Computed values

When Nb₃Mo₃Al₂ (Pmm2, orthorhombic) (uniaxial strain ε = -0.8% along [100]) is calculated with r2SCAN, the distance from aluminum to the furthest atom in its first coordination sphere is 2.856 Å and the mean strain normal to the load axis is 0.203 %. We ran r2SCAN on ordered Si₀.₅Ge₀.₂₅Sn₀.₂₅ (P3m1, trigonal) (+2% biaxial strain parallel to (0001)) and found that its wavenumber of the lowest-lying optical phonon at the Brillouin zone centre (negative if imaginary) is 61.42 cm^-1. When cuprite-type Ag₂O (uniaxial strain ε = +0.75% along [110]) is calculated with PBEsol, the atomic volume is 17.3 A^3/atom. Measurements on unstrained Ag2O (Pn-3m) find a volume of 17.98 Å³/atom (diffraction). When Ga₂AlP₃ (I-4m2, tetragonal) (-2.4% biaxial strain parallel to (001)) is calculated with HSE06@PBE, the computed band-gap energy is 2.10 eV. We ran PBEsol on GeSi₂ (Imm2, orthorhombic) (remark: doubtful: it includes the strain energy of another functional's geometry) and found that its formation energy per atom is 0.01 eV per atom. When SrAgSeH (P4/nmm, tetragonal) is calculated with PET-MAD-S 1.6 (machine-learned potential), the incompressibility is 47 GPa. When Nb₄Ta₂C₃ (C2/m, monoclinic) is calculated with PBE, the atomic volume is 14.1 A^3/atom. When ordered CdSe₀.₂₅S₀.₂₅Te₀.₅ (Pm, monoclinic) is calculated with PET-OMat-S (machine-learned potential), the atomic volume is 32.0 A^3/atom. We ran PBEsol on LiAu₂Sb₂ (I4/mmm, tetragonal) (under 1 GPa) and found that its DOS within ~0.2 eV of EF is 0.302 states/eV per atom. When TiSnS₄ (P3m1, trigonal) is calculated with AM05, the electron band mass is 0.87 m_0. When Si₂P₂O (Cmc2₁, orthorhombic) ((001) in-plane biaxial strain of +2%, no out-of-plane cell relaxation) is calculated with TPSS, the electron band mass is 0.48 m_0. When SnCd2F6 (Cmmm) is calculated with PBEsol, the electron band mass is 0.61 m_0. When half-Heusler IrMnSb (F-43m, cubic) is calculated with PBEsol, the elastic Debye temperature θD is 255.6 K. We ran PBE+D3 on Ga₂AlB₃As₆ (P3m1, trigonal) and found that its DOS within ~0.4 eV of EF is 0.400 states/eV per atom. We ran GW (G₀W₀@PBE) on wurtzite MgO (P63mc) (+2.25% biaxial strain in the (0001) plane) and found that its computed band-gap energy is 5.30 eV. Measurements on unstrained MgO (rock-salt, Fm-3m) find a band gap of 7.8 eV (approximate). We ran PBEsol on Mg₂AgCd (Fm-3m, cubic) (uniaxial strain ε = -1% along [111]) and found that its computed band-gap energy is 0.00 eV.